Simulation summary

hybrid DFT (HSE06) run on CuInTeS in Cc, monoclinic, temperature: 300 finished: lattice thermal conductivity (LTC) along the highest-LTC direction, HSE06-BTE, 300 K = 6.33 W m⁻¹ K⁻¹, average isotopically pure lattice thermal conductivity at 300 K (BTE, HSE06) = 5.57 W m⁻¹ K⁻¹, four-phonon contribution to the total scattering rate of heat-carrying phonons at 300 K (HSE06) = 15 %, MFP below which phonons contribute 50% of κ_lat at 300 K (HSE06, BTE) = 110.9 nm, lattice contribution to the a-axis thermal conductivity at 300 K (HSE06 + BTE) = 5.37 W m⁻¹ K⁻¹, κL along b at 300 K (BTE, HSE06) = 4.86 W m⁻¹ K⁻¹
hybrid DFT (HSE06) run on MgGeP2 in I-42d finished: lattice thermal conductivity (LTC) along the highest-LTC direction, HSE06-BTE, 300 K = 26.34 W m⁻¹ K⁻¹
hybrid DFT (HSE06) run on BaMg2(AsO4)2 in R-3, rhombohedral, temperature: 300 finished: lattice thermal conductivity (LTC) along the highest-LTC direction, HSE06-BTE, 300 K = 2.53 W m⁻¹ K⁻¹, average isotopically pure lattice thermal conductivity at 300 K (BTE, HSE06) = 2.08 W m⁻¹ K⁻¹, relative weight of the four-phonon channel in the scattering of phonons that carry heat, from HSE06-based Boltzmann transport at 300 K = 15.4 %, MFP below which phonons contribute 50% of κ_lat at 300 K (HSE06, BTE) = 3.2 nm, lattice contribution to the a-axis thermal conductivity at 300 K (HSE06 + BTE) = 2.53 W m⁻¹ K⁻¹, κL along b at 300 K (BTE, HSE06) = 2.53 W m⁻¹ K⁻¹
hybrid DFT (HSE06) run on PrHfF7 in P21, monoclinic finished: lattice thermal conductivity (LTC) along the highest-LTC direction, HSE06-BTE, 300 K = 1.38 W m⁻¹ K⁻¹
hybrid DFT (HSE06) run on BiCuPdSe3 in P212121, orthorhombic finished: lattice thermal conductivity (LTC) along the highest-LTC direction, HSE06-BTE, 300 K = 2.18 W m⁻¹ K⁻¹, relative increase in HSE06 κph at T = 300 K with all elements monoisotopic = 0.92 %
hybrid DFT (HSE06) run on wurtz-stannite Li2CdSnS4 finished: lattice thermal conductivity (LTC) along the highest-LTC direction, HSE06-BTE, 300 K = 8.15 W m⁻¹ K⁻¹, relative increase in HSE06 κph at T = 300 K with all elements monoisotopic = 2.84 %
hybrid DFT (HSE06) run on beta-Ga2Se3 in Cc, monoclinic, temperature: 300 finished: lattice thermal conductivity (LTC) along the highest-LTC direction, HSE06-BTE, 300 K = 6.31 W m⁻¹ K⁻¹, average isotopically pure lattice thermal conductivity at 300 K (BTE, HSE06) = 5.26 W m⁻¹ K⁻¹, relative weight of the four-phonon channel in the scattering of phonons that carry heat, from HSE06-based Boltzmann transport at 300 K = 11.0 %, MFP below which phonons contribute 50% of κ_lat at 300 K (HSE06, BTE) = 85.9 nm, lattice contribution to the a-axis thermal conductivity at 300 K (HSE06 + BTE) = 5.54 W m⁻¹ K⁻¹, κL along b at 300 K (BTE, HSE06) = 4.37 W m⁻¹ K⁻¹; vs experiment: Ga2Se3 (defect zinc blende, F-43m): thermal conductivity 0.51 W/(m K) (lattice part)
hybrid DFT (HSE06) run on 2H-GaP, temperature: 300 finished: lattice thermal conductivity (LTC) along the highest-LTC direction, HSE06-BTE, 300 K = 116.26 W m⁻¹ K⁻¹, average isotopically pure lattice thermal conductivity at 300 K (BTE, HSE06) = 125.85 W m⁻¹ K⁻¹, relative weight of the four-phonon channel in the scattering of phonons that carry heat, from HSE06-based Boltzmann transport at 300 K = 20.0 %, MFP below which phonons contribute 50% of κ_lat at 300 K (HSE06, BTE) = 1182.2 nm, lattice contribution to the a-axis thermal conductivity at 300 K (HSE06 + BTE) = 116.26 W m⁻¹ K⁻¹, κL along b at 300 K (BTE, HSE06) = 116.26 W m⁻¹ K⁻¹; vs experiment: GaP (F-43m): thermal conductivity 0.77 W/(cm K) (300 K, n-type)
hybrid DFT (HSE06) run on Al2SnTe in I-42d, tetragonal finished: lattice thermal conductivity (LTC) along the highest-LTC direction, HSE06-BTE, 300 K = 19.06 W m⁻¹ K⁻¹
hybrid DFT (HSE06) run on CaTi(BO3)2 in R-3, temperature: 300 finished: lattice thermal conductivity (LTC) along the highest-LTC direction, HSE06-BTE, 300 K = 9.77 W m⁻¹ K⁻¹, average isotopically pure lattice thermal conductivity at 300 K (BTE, HSE06) = 8.60 W m⁻¹ K⁻¹, relative weight of the four-phonon channel in the scattering of phonons that carry heat, from HSE06-based Boltzmann transport at 300 K = 5.2 %, MFP below which phonons contribute 50% of κ_lat at 300 K (HSE06, BTE) = 21.6 nm, lattice contribution to the a-axis thermal conductivity at 300 K (HSE06 + BTE) = 9.77 W m⁻¹ K⁻¹, κL along b at 300 K (BTE, HSE06) = 9.77 W m⁻¹ K⁻¹
hybrid DFT (HSE06) run on In2SbAs in I-42d, tetragonal, temperature: 300 finished: lattice thermal conductivity (LTC) along the highest-LTC direction, HSE06-BTE, 300 K = 14.28 W m⁻¹ K⁻¹, average isotopically pure lattice thermal conductivity at 300 K (BTE, HSE06) = 13.99 W m⁻¹ K⁻¹, relative weight of the four-phonon channel in the scattering of phonons that carry heat, from HSE06-based Boltzmann transport at 300 K = 13.4 %, MFP below which phonons contribute 50% of κ_lat at 300 K (HSE06, BTE) = 440.9 nm, lattice contribution to the a-axis thermal conductivity at 300 K (HSE06 + BTE) = 14.28 W m⁻¹ K⁻¹, κL along b at 300 K (BTE, HSE06) = 14.28 W m⁻¹ K⁻¹
hybrid DFT (HSE06) run on Ag2CdZn3Ga2Se8 in P1, triclinic finished: lattice thermal conductivity (LTC) along the highest-LTC direction, HSE06-BTE, 300 K = 2.82 W m⁻¹ K⁻¹
hybrid DFT (HSE06) run on SnGe2Si in I-42d finished: lattice thermal conductivity (LTC) along the highest-LTC direction, HSE06-BTE, 300 K = 31.46 W m⁻¹ K⁻¹
hybrid DFT (HSE06) run on Cd4OS3 in P-43m, cubic finished: lattice thermal conductivity (LTC) along the highest-LTC direction, HSE06-BTE, 300 K = 8.02 W m⁻¹ K⁻¹
hybrid DFT (HSE06) run on PbGe2O6 in P-31m, trigonal, temperature: 300 finished: lattice thermal conductivity (LTC) along the highest-LTC direction, HSE06-BTE, 300 K = 19.77 W m⁻¹ K⁻¹, average isotopically pure lattice thermal conductivity at 300 K (BTE, HSE06) = 19.68 W m⁻¹ K⁻¹, relative weight of the four-phonon channel in the scattering of phonons that carry heat, from HSE06-based Boltzmann transport at 300 K = 2.4 %, MFP below which phonons contribute 50% of κ_lat at 300 K (HSE06, BTE) = 95.3 nm, lattice contribution to the a-axis thermal conductivity at 300 K (HSE06 + BTE) = 19.77 W m⁻¹ K⁻¹, κL along b at 300 K (BTE, HSE06) = 19.77 W m⁻¹ K⁻¹
hybrid DFT (HSE06) run on cubic Mg2Ge finished: lattice thermal conductivity (LTC) along the highest-LTC direction, HSE06-BTE, 300 K = 9.50 W m⁻¹ K⁻¹
hybrid DFT (HSE06) run on pyrochlore Cd2Ta2O7 finished: lattice thermal conductivity (LTC) along the highest-LTC direction, HSE06-BTE, 300 K = 1.96 W m⁻¹ K⁻¹
hybrid DFT (HSE06) run on La2ZnO4 in Pnma, orthorhombic finished: lattice thermal conductivity (LTC) along the highest-LTC direction, HSE06-BTE, 300 K = 4.33 W m⁻¹ K⁻¹
hybrid DFT (HSE06) run on BaGe2P2 in P42mc, tetragonal finished: lattice thermal conductivity (LTC) along the highest-LTC direction, HSE06-BTE, 300 K = 2.19 W m⁻¹ K⁻¹
hybrid DFT (HSE06) run on MgGaF5 in C2221, temperature: 300 finished: lattice thermal conductivity (LTC) along the highest-LTC direction, HSE06-BTE, 300 K = 6.06 W m⁻¹ K⁻¹, average isotopically pure lattice thermal conductivity at 300 K (BTE, HSE06) = 5.29 W m⁻¹ K⁻¹, relative weight of the four-phonon channel in the scattering of phonons that carry heat, from HSE06-based Boltzmann transport at 300 K = 5.2 %, MFP below which phonons contribute 50% of κ_lat at 300 K (HSE06, BTE) = 31.6 nm, lattice contribution to the a-axis thermal conductivity at 300 K (HSE06 + BTE) = 4.96 W m⁻¹ K⁻¹, κL along b at 300 K (BTE, HSE06) = 4.81 W m⁻¹ K⁻¹
hybrid DFT (HSE06) run on Cu2MgSiS4 in I-42m, tetragonal finished: lattice thermal conductivity (LTC) along the highest-LTC direction, HSE06-BTE, 300 K = 5.71 W m⁻¹ K⁻¹
hybrid DFT (HSE06) run on MnVO4 in Imma, temperature: 300 (remark: without scattering by spins) finished: lattice thermal conductivity (LTC) along the highest-LTC direction, HSE06-BTE, 300 K = 13.51 W m⁻¹ K⁻¹, average isotopically pure lattice thermal conductivity at 300 K (BTE, HSE06) = 8.16 W m⁻¹ K⁻¹, lattice contribution to the a-axis thermal conductivity at 300 K (HSE06 + BTE) = 13.51 W m⁻¹ K⁻¹, κL along b at 300 K (BTE, HSE06) = 8.30 W m⁻¹ K⁻¹, phonon thermal conductivity along c at 300 K from Boltzmann transport calculations with the HSE06 hybrid functional = 2.63 W m⁻¹ K⁻¹
hybrid DFT (HSE06) run on rhombohedral Al4C3 in R-3m finished: lattice thermal conductivity (LTC) along the highest-LTC direction, HSE06-BTE, 300 K = 29.58 W m⁻¹ K⁻¹
hybrid DFT (HSE06) run on MgCd7O8 in P3m1, trigonal finished: lattice thermal conductivity (LTC) along the highest-LTC direction, HSE06-BTE, 300 K = 11.71 W m⁻¹ K⁻¹
hybrid DFT (HSE06) run on Sr3Al2N4 in Pnna, orthorhombic, temperature: 300 finished: lattice thermal conductivity (LTC) along the highest-LTC direction, HSE06-BTE, 300 K = 5.87 W m⁻¹ K⁻¹, average isotopically pure lattice thermal conductivity at 300 K (BTE, HSE06) = 3.77 W m⁻¹ K⁻¹, relative weight of the four-phonon channel in the scattering of phonons that carry heat, from HSE06-based Boltzmann transport at 300 K = 5.5 %, MFP below which phonons contribute 50% of κ_lat at 300 K (HSE06, BTE) = 8.3 nm, lattice contribution to the a-axis thermal conductivity at 300 K (HSE06 + BTE) = 2.72 W m⁻¹ K⁻¹, κL along b at 300 K (BTE, HSE06) = 5.87 W m⁻¹ K⁻¹
hybrid DFT (HSE06) run on KSc(CO3)2 in R-3, rhombohedral, temperature: 300 finished: lattice thermal conductivity (LTC) along the highest-LTC direction, HSE06-BTE, 300 K = 2.47 W m⁻¹ K⁻¹, average isotopically pure lattice thermal conductivity at 300 K (BTE, HSE06) = 1.91 W m⁻¹ K⁻¹, relative weight of the four-phonon channel in the scattering of phonons that carry heat, from HSE06-based Boltzmann transport at 300 K = 33.5 %, MFP below which phonons contribute 50% of κ_lat at 300 K (HSE06, BTE) = 7.2 nm, lattice contribution to the a-axis thermal conductivity at 300 K (HSE06 + BTE) = 2.47 W m⁻¹ K⁻¹, κL along b at 300 K (BTE, HSE06) = 2.47 W m⁻¹ K⁻¹
hybrid DFT (HSE06) run on LiGaO2 in Pna21 finished: lattice thermal conductivity (LTC) along the highest-LTC direction, HSE06-BTE, 300 K = 20.90 W m⁻¹ K⁻¹
hybrid DFT (HSE06) run on OsAl3 in P42/mnm, tetragonal finished: lattice thermal conductivity (LTC) along the highest-LTC direction, HSE06-BTE, 300 K = 12.26 W m⁻¹ K⁻¹
hybrid DFT (HSE06) run on BaSrO2 in R-3m finished: lattice thermal conductivity (LTC) along the highest-LTC direction, HSE06-BTE, 300 K = 3.65 W m⁻¹ K⁻¹
hybrid DFT (HSE06) run on CaNb2O4 in Pbcm, orthorhombic, temperature: 300 finished: lattice thermal conductivity (LTC) along the highest-LTC direction, HSE06-BTE, 300 K = 35.96 W m⁻¹ K⁻¹, average isotopically pure lattice thermal conductivity at 300 K (BTE, HSE06) = 26.95 W m⁻¹ K⁻¹, relative weight of the four-phonon channel in the scattering of phonons that carry heat, from HSE06-based Boltzmann transport at 300 K = 3.0 %, MFP below which phonons contribute 50% of κ_lat at 300 K (HSE06, BTE) = 66.5 nm, lattice contribution to the a-axis thermal conductivity at 300 K (HSE06 + BTE) = 35.96 W m⁻¹ K⁻¹, κL along b at 300 K (BTE, HSE06) = 11.34 W m⁻¹ K⁻¹
hybrid DFT (HSE06) run on zinc-blende MgS, temperature: 300 finished: lattice thermal conductivity (LTC) along the highest-LTC direction, HSE06-BTE, 300 K = 42.28 W m⁻¹ K⁻¹, average isotopically pure lattice thermal conductivity at 300 K (BTE, HSE06) = 44.83 W m⁻¹ K⁻¹, relative weight of the four-phonon channel in the scattering of phonons that carry heat, from HSE06-based Boltzmann transport at 300 K = 11.9 %, MFP below which phonons contribute 50% of κ_lat at 300 K (HSE06, BTE) = 65.3 nm, lattice contribution to the a-axis thermal conductivity at 300 K (HSE06 + BTE) = 42.28 W m⁻¹ K⁻¹, κL along b at 300 K (BTE, HSE06) = 42.28 W m⁻¹ K⁻¹
hybrid DFT (HSE06) run on chalcopyrite ZnSnP2, temperature: 300 finished: lattice thermal conductivity (LTC) along the highest-LTC direction, HSE06-BTE, 300 K = 38.90 W m⁻¹ K⁻¹, average isotopically pure lattice thermal conductivity at 300 K (BTE, HSE06) = 42.43 W m⁻¹ K⁻¹, relative weight of the four-phonon channel in the scattering of phonons that carry heat, from HSE06-based Boltzmann transport at 300 K = 12.9 %, MFP below which phonons contribute 50% of κ_lat at 300 K (HSE06, BTE) = 432.8 nm, lattice contribution to the a-axis thermal conductivity at 300 K (HSE06 + BTE) = 37.06 W m⁻¹ K⁻¹, κL along b at 300 K (BTE, HSE06) = 37.06 W m⁻¹ K⁻¹; vs experiment: thermal conductivity 4.2 W/(m K) (polycrystal, 300 K, flash thermal diffusivity)